DFT results

Formula & Symmetry & System & Method & Remark & Result & expt. \\
\hline
tetragonal Ga2 Te5 & No. 87 & uniaxial [001] strain of +2.4% & PBEsol & - & volume per atom 31 Å³/atom & - \\
FeB-type MnB & Pnma & +1% biaxial strain in the (100) plane & PET-OMat-S (machine-learned potential) & - & strain energy per atom 2.769 meV per atom; mean in-plane normal stress in the tension-positive convention 5.362 GPa & - \\
Cu2GeSSe2 & Cmc21 & - & GW (G0W0@r2SCAN) & - & computed band gap 0.5 eV & - \\
tetragonal Ca1 La1 Pd1 & No. 107 & - & r²SCAN & - & theoretical density 5.297 g/cm3; mean nearest-neighbor separation 3.082 angstrom; lattice parameter a 3.645 angstrom; lattice parameter c 13.47 angstrom; mean distance d_avg of the 8 nearest atoms from the Pd site 3.099 angstrom & - \\
Nb2WB6 & R-3m & on the lattice of Mo2WB6 & HISS & without LO-TO splitting & highest Γ-point phonon frequency 905 cm⁻¹ & - \\
tetragonal Co1 Lu1 O1 P1 & No. 129 & (001) plane strained biaxially by +1.5% & LDA & - & magnetization M 0.1 μ_B/atom & - \\
tetragonal ordered PbSe0.5Te0.5 & No. 129 & ε_biax = +2.4% in the (001) plane, all other strains zero & SOGGA & - & mean in-plane normal stress in the tension-positive convention 2.962 GPa & - \\
Nb3MoSi2Ge2 & Pmm2 & - & LDA & - & volume per atom 16 Å³/atom & - \\
orthorhombic ordered Ga0.75Al0.25P0.5Sb0.5 & No. 25 & - & MACE-MPA-0 (machine-learned potential) & - & frequency of the lowest Γ-point optical mode (negative values denote imaginary frequencies) 55.95 cm⁻¹ & - \\
Cd4HgZnTe6 & P3m1 & - & MACE-MPA-0 (machine-learned potential) & - & arithmetic mean of the Voigt and Reuss shear moduli 12.68 GPa; polycrystalline Young's modulus (Hill) 33.91 GPa; single-crystal elastic constant C11 52.87 GPa; single-crystal elastic constant C12 29.83 GPa; single-crystal elastic constant C13 20.85 GPa; single-crystal elastic constant C33 64.18 GPa & - \\
beta-WSi2 & - & uniaxial [1-100] strain of +0.5% & r²SCAN & - & volume per atom 13 Å³/atom & unstrained WSi2 (I4/mmm): volume 13.48 Å³/atom (diffraction) \\
tetragonal Cu2 Hf1 Mg1 Te4 & No. 121 & - & AK13 & - & effective mass of electrons 0.57 mₑ & - \\
ZrMo2SiC4 & P3m1 & -1% biaxial strain in the (10-10) plane & r2SCAN-L & - & D(E) averaged from about 0.2 eV below to about 0.2 eV above E_F 0.341 states/eV per atom & - \\
trigonal Ag2 Ca1 Te2 & No. 164 & - & LDA & doubtful: it includes the strain energy of another functional's geometry & formation energy per atom -0.6 eV atom⁻¹ & - \\
trigonal Co1 Cu1 Ni1 Sn2 & No. 156 & ε_biax = +2% in the (11-20) plane, all other strains zero & r²SCAN & - & frequency of the lowest Γ-point optical mode (negative values denote imaginary frequencies) 96.39 cm⁻¹ & - \\
rhombohedral Al2 In2 N7 Sc3 & No. 166 & - & M08-SO & - & computed band gap 4.5 eV & - \\
tetragonal Hf1 In3 Sc2 & No. 123 & - & r²SCAN & - & lattice parameter a 3.165 angstrom; theoretical density 7.760 g/cm3; mean nearest-neighbor separation 3.122 angstrom; average nearest-neighbor distance around Hf (CN = 12) 3.134 angstrom & - \\
rhombohedral N2 Si1 Zn1 & No. 160 & strained +4.5% in shear between [1-100] and [0001] & r²SCAN & - & computed E_g (direct) 1.121 eV & - \\
Al4P2AsSb & R3m & -1.5% biaxial strain in the (0001) plane & r²SCAN & - & frequency of the lowest Γ-point optical mode (negative values denote imaginary frequencies) 53.81 cm⁻¹; mean phonon thermal conductivity κ_ph at a temperature of 300 K 31.78 W/m-K; phonon thermal conductivity κ_ph in the plane normal to c at 300 K 40.16 W/m-K; average lattice thermal conductivity of the isotopically pure crystal at 300 K 32.05 W/m-K & - \\
MgNi2Al & P63/mmc & - & PBEsol & - & frequency of the lowest Γ-point optical mode (negative values denote imaginary frequencies) 109.2 cm⁻¹; basal-plane ρ_e-ph at 300 K 8.667 μΩ-cm; phonon-limited resistivity along the c axis at 300 K 12.25 μΩ-cm; electron-phonon coupling strength λ 0.313; mean free path l_e of conduction electrons at 300 K 10.22 nm & - \\
rhombohedral Cd6 Mg1 Se3 Te4 & No. 160 & - & HSE06 & - & theoretical density 5.318 g/cm3; mean nearest-neighbor separation 2.715 angstrom; lattice parameter a 4.504 angstrom; lattice parameter c 77.09 angstrom; mean distance d_avg of the 4 nearest atoms from the Mg site 2.725 angstrom & - \\
Ti4MoWAl6 & C2/m & - & HSE06 & - & compression modulus 143 GPa & - \\
tetragonal C1 Mo2 N2 Ti1 & No. 107 & - & r²SCAN & - & volume per atom 10 Å³/atom & - \\
fergusonite LuTaO4 & No. 15 & - & B1WC & - & computed E_g (direct) 5.683 eV & - \\
tetragonal Mg1 Se1 & No. 129 & - & DD-r2SCANH & - & computed E_g (direct) 3.737 eV & Mg1 Se1 (zinc blende, F-43m): band gap 4.05 eV (300 K) \\
HfAuNiZn & F-43m & - & PBEsol+DMFT & - & largest screened d-shell local moment in the paramagnetic phase 0.106 μ_B; largest instantaneous d-shell moment m_inst 0.986 μ_B; quasiparticle mass renormalisation 1.200 & - \\
monoclinic Al1 Cu1 S1 Se1 & No. 9 & - & PBEsol & - & relative permittivity ε_r (electronic contribution, averaged over directions) 7.594; isotropically averaged refractive index n(λ → ∞) 2.756 & - \\
rhombohedral Ag3 Ni2 & No. 166 & - & r2SCAN+rVV10 & - & formation energy per atom 0.3 eV atom⁻¹ & - \\
tetragonal P1 Si1 & No. 107 & - & HISS & - & computed band gap 0.0 eV & P1 Si1 (Cmc21): band gap 1.71 eV \\
tetragonal ordered Cd0.5Hg0.25Zn0.25Te & No. 115 & - & PBEsol & - & computed E_g (direct) 0.300 eV & - \\
4H-Cu & - & - & r²SCAN & - & volume per atom 11 Å³/atom & Cu (Fm-3m): volume 11.50 Å³/atom (diffraction) \\
monoclinic Ga1 Pr1 Se2 & No. 6 & - & PBEsol & - & volume per atom 23 Å³/atom & - \\